According to GGA-PBEsol, Ba2SeH2 (space group P-3m1) (at 8 GPa) has a mean atomic volume of 22 Å3/atom. According to MACE-MPA-0 (machine-learned potential), MgV₂O₆ (space group C2/m, no. 12) has a mean atomic volume of 14 Å3/atom. In experiments on MgV2O6 (C2/m), the volume is 11.28 Å³/atom (diffraction).